Calculated properties

wurtzite CdSe (P63mc) was studied in GGA-PBEsol, where its static ε_r equals 11.1. In experiments on it, the static permittivity is 10 (labelled high frequency).
AgAsSe2 (R-3m) was studied in RPBE, where its heat of formation equals 0.01 eV per atom. When AgAsSe2 (phase not stated) is measured, the formation enthalpy is -54.4 kJ/mol (298 K, EMF).
Mn2Al3Si3O14H3 (P2_1/m) was studied in MS2, where its average volume per atom equals 9.1 Å³/atom. In the lab, it shows a volume of 9.33 Å³/atom (diffraction).
long-period superstructure ε-SnCu3 was studied in r²SCAN, where its heat of formation equals 0.03 eV per atom. Experimentally, SnCu3 (ε) has a formation enthalpy of -31 kJ/mol (298 K).
Within B3LYP, aragonite-type PbCO3 is found to have a calculated VBM–CBM gap of 5.30 eV. Measurements on it find a band gap of 4.4 eV.
Y5Pb3 (P63/mcm) was studied in GGA-PBE, where its heat of formation equals -0.59 eV per atom. In the lab, it shows a formation enthalpy of -518.4 kJ/mol (high-temperature direct synthesis calorimetry).
Within G0W0 and the Wannier-Mott model, for the lowest exciton, which may be dark or indirect, GaSb (on the r2SCAN+rVV10 structure) (remark: with the binding by the Wannier–Mott model) is found to have a calculated optical bandgap of 0.92 eV. When GaSb (F-43m) is measured, the band gap is 0.75 eV (zincblende, 300 K).
Within RPBE, In6S7 (P21/m) is found to have an a-axis lattice constant of 9.399 Å, a lattice parameter b of 3.992 Å, a c-axis lattice parameter of 18.062 Å and an interaxial angle β of 102.55 degrees. In the lab, In6S7 (P21/m) shows a = 9.09, b = 3.887 Å (crystal structure determination, on the paper's own axes).
Tl6SeI4 (P4/mnc) was studied in GGA-PBE, where its heat of formation equals -0.60 eV per atom. Measurements on it find a formation enthalpy of -609.7 kJ/mol (298 K, EMF).
Within B3LYP, B3 MgS is found to have a calculated VBM–CBM gap of 4.87 eV.
ZnAs (Pbca) was studied in GGA-PBE, where its calculated VBM–CBM gap equals 0.23 eV. In experiments on it, the band gap is 0.9 eV (diffuse reflectance).
Within HSE06+D3, CuB2O4 (I-42d) is found to have a net spin moment of 0.10 μB/atom.